Computed values

Experimentally, Cu (Fm-3m) has a volume of 11.83 Å³/atom (diffraction).
Q: What does EAM (force field) give for rhombohedral copper (Cu) [R-3m, rhombohedral]?
A: The mean atomic volume is 11.9 Å3/atom.

Q: What does HSE06 give for fergusonite lutetium tantalate [C2/c, monoclinic] (+0.5% (001) biaxial strain)?
A: The calculated bandgap energy is 5.70 eV.